formula  symmetry  system  theory  remark  result  expt.
TiSi  Cmmm  (0 1 0) slab, 12.4 Å film  DFT-LDA  doubtful: it includes the strain energy of another functional's geometry  E_surf 1.51 J/m^2  -
HfPtSi  Pnma  Ag substituting for Pt, 1 in 8  SevenNet-l3i5 (machine-learned potential)  -  substitution energy E_sub 2.29 eV  -
m-ZrO2  -  (0 1 0) slab, 10.5 Å film  HSE06@PBE  -  calculated band-gap energy 3.51 eV  bulk ZrO2 (P21/c): band gap 5.5 eV
GeSiO4  P21  (100) surface, 13.2 Å film  PBE+D3(BJ)  -  VBM depth below vacuum 6.82 eV  -
PbSi2N4  R3m  -  DFT (PBEsol)  -  volume 10.8 Å3/atom  -
HfTiVN3  P3m1  neutral V vacancy, 24-atom cell, from the pure elements  DFT (PBEsol)  -  formation enthalpy 1.95 eV  -
ordered WGe0.5Si1.5  Amm2  (0 1 0) slab, 4.6 Å film  PET-MAD-S 1.6 (machine-learned potential)  -  E_surf 2.09 J/m^2  -
PbSi3Sn4  Cm  -  PET-OMat-S (machine-learned potential)  -  bulk modulus B0 44 GPa  -
In3GaN3As  P3m1  (11-20) slab, 8.9 Å film  HSE06 hybrid DFT  -  CBM depth below vacuum 4.30 eV  -
TiRuO4  I41md  (1 1 0) slab, 6.9 Å film  r2SCAN meta-GGA  -  work function φ 6.53 eV  -
LaYGeI2  R3m  2D slab, 1 layer  r2SCAN+rVV10  doubtful  VBM depth below vacuum 4.78 eV  -
PtPd5Si3  Amm2  -  DFT (PBE)  -  electronic density of states near the Fermi level (within about 0.4 eV) 0.217 states/eV per atom  -
ordered InP0.4Sb0.6  Imm2  (1 0 0) slab, 4.4 Å film  r2SCAN meta-GGA  -  VBM depth below vacuum 5.22 eV  -
TaTi3Si4  Pmmm  Nb_Ta defect, 1 in 4  MACE-MPA-0 (machine-learned potential)  -  substitution energy E_sub -0.28 eV  -
Li2Zn  R3m  (11-20) slab, 10.0 Å film  DFT (PBE)  -  calculated band-gap energy 0.00 eV  -
CdZnSe2  P3m1  -  DFT-LDA  -  volume 24.2 Å3/atom  -
WGeSi  Cmmm  (0 1 0) slab, 8.1 Å film  DFT (PBE)  -  E_surf 1.69 J/m^2  -
GeSb2Se2Te2  R3m  -  WC  -  calculated lowest direct band-gap energy E_dir 0.514 eV  -
ordered Hf0.5Zr0.5SeTe  P2/m  2D slab, 2 layers  r2SCAN+D3(BJ)  -  energy of cleavage 0.35 J/m^2  -
KBe2BO3F2  R32  -  DFT (PBEsol)  -  lattice parameter along the a axis 4.432 Å; cell parameter along the c axis 18.80 Å  a = 4.427, c = 18.744 Å
beta-GaS  P63/mmc  sheet, 3 layers  optB86b-vdW  -  CBM depth below vacuum 4.09 eV  -
WZ InP  -  (11-20) slab, 10.4 Å film  r2SCAN+SOC  doubtful: it includes the strain energy of another functional's geometry  E_surf 0.65 J/m^2  InP (F-43m): surface energy 0.86 J/m² ((110) face, fracture surface energy)
GeSe2  I-42d  (1 1 0) slab, 12.8 Å film  PET-OMAD-S (machine-learned potential)  -  E_surf 0.51 J/m^2  -
rutile CrO2  P42/mnm  -  LAK  -  electronic density of states near the Fermi level (within about 0.4 eV) 0.218 states/eV per atom; degree of spin polarisation around EF 100 %; max. atomic spin moment ms 2.312 μ_B  -
Fe3Ni4  C2/m  (0 0 1) slab, 11.6 Å film  SevenNet-0 (machine-learned potential)  -  E_surf 1.47 J/m^2  -
Ti3VO8  C2/m  -  DFT (PBEsol)  -  average distance between Ti and its 6 nearest neighbours 1.954 Å  -
Sn2GeZnO4  Pm  2D slab, 2 layers  optB88-vdW  doubtful  CBM depth below vacuum 2.64 eV  -
ordered Zr0.5Ti0.5O2  P2/c  vanadium atom occupying a zirconium lattice site, 1 in 6  DFT (PBEsol)  -  lattice parameter along the a axis 5.457 Å; lattice parameter b 5.468 Å; cell parameter along the c axis 5.700 Å; ⟨d⟩ from the doped site to its 6 NNs 1.958 Å; relative change in mean atomic volume -1.910 %  -
ordered In0.25Ga0.75N  P3m1  neutral V_Ga defect (site 3 of 3), 32-atom cell, from the pure elements  DFT (PBEsol)  -  formation enthalpy 6.96 eV  -
WSiC2  R3m  (11-20) surface, 9.3 Å film  DFT (PBE)  -  average nearest-neighbor distance 1.905 Å; height difference between the highest and lowest nuclei in the film 8.076 Å; minimum distance between any two atoms 1.806 Å  -
Te-I  -  (0001) slab, 8.0 Å film  DFT-LDA  -  work function φ 5.14 eV  Te (A8, P3121): work function 4.73 eV (thermionic)
Zr4C3N  R-3m  -  r2SCAN meta-GGA  -  electronic density of states near the Fermi level (within about 0.4 eV) 0.159 states/eV per atom  -